Simulation summary

Sc2Ni4P3 (P-62m, #189)
functional: r²SCAN
Sc 3d projected DOS at the Fermi level (states/eV per Sc atom): 0.35
Ni 3d projected DOS at the Fermi level (states/eV per Ni atom): 0.54
P 3p projected DOS at the Fermi level (states/eV per P atom): 0.24

K2Cd2F7 (Cmmm, #65)
functional: r²SCAN
saturation magnetic polarisation J_s: 0.066 T
spin polarization of the density of states at the Fermi level: -100 %

Ba3In4Sn4 (Immm, #71)
functional: r²SCAN
Im ε_inter at ħω = 3 eV: 15
Im ε_inter at ħω = 5 eV: 4.3

Cs2HfCl4F2 (C2/m, #12)
functional: r2SCAN+rVV10
unsigned quadrupole coupling constant (QCC) of Hf: 3019 MHz
highest nuclear quadrupole resonance frequency of hafnium: 647 MHz
main component V_zz of the EFG tensor at F: 1.51 ×10²¹ V/m²
F-site field-gradient asymmetry parameter: 0.29

Tl2CdNp3O12 (C2/m, #12)
functional: r2SCAN shifted to the HSE06 gap
direct-transition absorption onset at α = 1 × 10⁴ cm⁻¹: 2.91 eV
computed onset–gap separation (E_onset − E_gap): 0.06 eV
direct-transition absorption onset at α = 10 × 10⁴ cm⁻¹: 4.23 eV
α_dir(589 nm): 0.00 per μm
theoretical maximum power conversion efficiency of a 0.5 μm thick solar cell from direct absorption: 1.4 %

Re2O7 (P212121, #19)
functional: r2SCAN+rVV10
energy above the hull (EAH): 0.0 meV per atom
energy of cohesion: 5.64 eV/atom
crystallographic density D_x: 6.46 g/cm^3
E_form (SOC): -1.629 eV/atom
observed: cohesive energy = 5.2299 eV per atom (rhombic, 0 K), density = 6.103 g/cm³ (298 K), formation enthalpy = -1243.5 kJ/mol (298 K)

Mn3V(PO4)4 (Pm, #6)
functional: r2SCAN+U
crystallographic density D_x: 3.57 g/cm^3

CaIr4In2Sn4 (I-42m, #121)
functional: r²SCAN
lightness (L*): 74
a* (CIELAB colour): -1
CIE b*: -4
chroma in the CIE L*a*b* colour space: 4

Mg30CoAlO32 (P4/mmm)
functional: r2SCAN+U
energy above the hull (EAH): 27 meV per atom
crystallographic density D_x: 3.71 g/cm^3

Fe2O(PO4) (Pnma)
functional: r2SCAN+U
V/N: 11 Å^3/atom
observed: Fe2O(PO4) (I41/amd): volume = 11.13 Å³/atom (17 K, diffraction)

Li2BaCd2Ge2 (R-3m)
functional: r²SCAN
unsigned quadrupole coupling constant (QCC) of Ba: 5.54 MHz
highest nuclear quadrupole resonance frequency of barium: 2.77 MHz
main component V_zz of the EFG tensor at Cd: 15.5 ×10²¹ V/m²
Cd-site field-gradient asymmetry parameter: 0.00
main component V_zz of the EFG tensor at Ge: -3.51 ×10²¹ V/m²
Ge-site field-gradient asymmetry parameter: 0.00

FeB-type TiSi
functional: r²SCAN
worst-axis ρ_0λ: 33.1 ×10⁻¹⁶ Ω m²

V2Ni2Ga (Cmmm, #65)
functional: r²SCAN
V 3d projected DOS at the Fermi level (states/eV per V atom): 0.93
Ni 3d projected DOS at the Fermi level (states/eV per Ni atom): 0.45
Ga 4s projected DOS at the Fermi level (states/eV per Ga atom): 0.034
Ga 4p projected DOS at the Fermi level (states/eV per Ga atom): 0.16

Sc2Pt4GaAl (P4/mmm, #123)
functional: r²SCAN
Ga 4p orbital occupancy per atom: 2.4
mean energy of the filled gallium 4p states measured from the Fermi level: -4.07 eV
Al 3p orbital occupancy per atom: 2.4
mean energy of the filled aluminum 3p states measured from the Fermi level: -4.18 eV

Tl2PuS3 (P21/m, #11)
functional: r2SCAN+rVV10
largest spin magnetic moment in an atom-centered sphere: 4.03 Bohr magnetons

RbBeRhSe3 (Cmcm, #63)
functional: r2SCAN shifted to the HSE06 gap
computed onset–gap separation (E_onset − E_gap): 0.01 eV
direct-transition absorption onset at α = 10 × 10⁴ cm⁻¹: 1.04 eV
α_dir(589 nm): 22 per μm
theoretical maximum power conversion efficiency of a 0.5 μm thick solar cell from direct absorption: 31.3 %

Ca2InSi (P21/m, #11)
functional: r²SCAN
unscreened free-carrier plasma energy ħω_p: 2.50 eV
unscreened plasma energy (minimum over polarisation directions): 1.46 eV
energy of the lowest plasmon mode: 12.28 eV
percentage of solar radiation absorbed by an opaque slab: 56 %
daylight transmission at 10 nm thickness: 29 %
spectral width of the indefinite-permittivity range: 0.26 eV

CeIn2PuSe4 (P2/m)
functional: r2SCAN+rVV10
m_e* (DOS): 8.5 m0
conduction band effective density of states N_c at 300 K: 6.2e+20 per cm³
energy separation to the next conduction band of the same spin: 0.03 eV
density-of-states mass m_d* for holes: 26 m0
N_v at 300 K: 3.2e+21 per cm³
E(VB) − E(VB−1) in the spin channel of the valence-band maximum: 0.29 eV

Sc2MgRuC (P4/mmm, #123)
functional: r²SCAN
main component V_zz of the EFG tensor at C: -2.74 ×10²¹ V/m²
C-site field-gradient asymmetry parameter: 0.00

Na3YBi2Se6 (C2/m, #12)
functional: r2SCAN+rVV10
V/N: 26 Å^3/atom

Ni5Zn2GeB2 (P4/mbm, #127)
functional: r²SCAN
unsigned quadrupole coupling constant (QCC) of Ge: 29.8 MHz
highest nuclear quadrupole resonance frequency of germanium: 4.96 MHz
main component V_zz of the EFG tensor at B: -0.69 ×10²¹ V/m²
B-site field-gradient asymmetry parameter: 0.45
unsigned quadrupole coupling constant (QCC) of B: 0.681 MHz
highest nuclear quadrupole resonance frequency of boron: 0.352 MHz

Ca2Cu3Ga5 (P-4m2)
functional: r²SCAN
mean Bader effective charge Q_B of Ca: 1.41 e
mean Bader effective charge Q_B of Cu: -0.44 e
mean Bader effective charge Q_B of Ga: -0.30 e

Rb3SnS3 (C2/m)
functional: r2SCAN+rVV10
mean energy of the filled sulfur 3p states measured from the valence band edge: -1.50 eV

Pd3SbO8 (R-3m, #166)
functional: r²SCAN
Pd 4d orbital occupancy per atom: 8.0
mean energy of the filled palladium 4d states measured from the Fermi level: -4.83 eV
Sb 5s orbital occupancy per atom: 0.8
mean energy of the filled antimony 5s states measured from the Fermi level: -9.41 eV
Sb 5p orbital occupancy per atom: 1.0
mean energy of the filled antimony 5p states measured from the Fermi level: -6.40 eV